Computed values

Calculations on HfSiO4 (hafnium orthosilicate) (Cmmm, No. 65) with BLYP yield a calculated smallest direct gap of 1.923 eV.
With HSE06@PBE, we obtain for w-boron nitride (ε_biax = +2% in the (11-20) plane, all other strains zero) a calculated smallest direct gap of 9.670 eV. In the lab, BN (hexagonal (layered), P63/mmc) shows a smallest direct gap of 6.42 eV (film, 300 K, photocurrent excitation spectroscopy).
Calculations on KPb2O6I (Fm-3m, No. 225) with HSE06@PBE yield a calculated smallest direct gap of 3.736 eV.
With r2SCAN+D3(BJ), we obtain for ZrGeTe4 (Cmc2_1, No. 36) (under +2.25% shear between [100] and [001]) a calculated smallest direct gap of 0.538 eV.
Calculations on Zn5SSe2Te2 (Imm2, No. 44) with PBE0 yield a calculated smallest direct gap of 2.637 eV.
Calculations on TaNb2VO10 (Pm, No. 6) (under 1.5 GPa) with PBE+U yield a calculated smallest direct gap of 1.518 eV.
With HSE06@PBE, we obtain for Pb3HfZr2O9 (Cmmm, No. 65) a calculated smallest direct gap of 3.523 eV.
Calculations on Li2ZnSnS4 (I-42m, No. 121) (+1.5% strain along the [100] axis, no transverse cell relaxation) with LDA yield a calculated smallest direct gap of 1.498 eV. In experiments on unstrained Li2ZnSnS4 (Pc), the band gap is 2.87 eV (powder, diffuse reflectance).
Calculations on Ba2ZrTiO6 (Fm-3m, No. 225) (-1.5% [111] uniaxial strain) with GGA-PBE yield a calculated smallest direct gap of 2.270 eV.
Calculations on In4N3Cl3 (Cm, No. 8) ((001)-plane biaxial strain: +1%) with revPBE+D3(BJ) (remark: doubtful: the gap is so narrow that the bands may be crossed or inverted) yield a calculated smallest direct gap of 0.499 eV.
Calculations on a sheet of HfZrAs2I2 with GGA-PBEsol yield a calculated smallest direct gap of 0.901 eV.
With PBE0@PBE, we obtain for CaNb2O6 (Pbcn) (-0.75% biaxial strain in the (001) plane) a calculated smallest direct gap of 6.401 eV.
With SCAN, we obtain for HfO2 (Pca21) (+1.6% uniaxial strain along [010]) a calculated smallest direct gap of 5.135 eV. Measurements on unstrained HfO2 (phase not stated) find a smallest direct gap of 5.9 eV.
With GGA-PBE, we obtain for a sheet of ZrSSe a calculated smallest direct gap of 0.670 eV.
With HSE06@PBE, we obtain for InB5N6 (P-62m, No. 189) a calculated smallest direct gap of 4.663 eV.
Calculations on α-potassium hydrogen fluoride (+1.5% strain along the [100] axis, no transverse cell relaxation) with HSE06@PBE yield a calculated smallest direct gap of 9.059 eV.